Computed values

Compound, Symmetry, lab value, Method, Theoretical energy gap [eV]
Bi2InSe4I, Cmcm, -, HSE06, 1.77
MnRu3Ge8, P4/mmm, -, r2SCAN, 0.00
B20 CoGe, P213, "band gap = 0 eV (metallic, no gap)", r2SCAN, 0.00
Ca3Hf2O7, Ccce, -, G0W0 with spin-orbit coupling, 6.18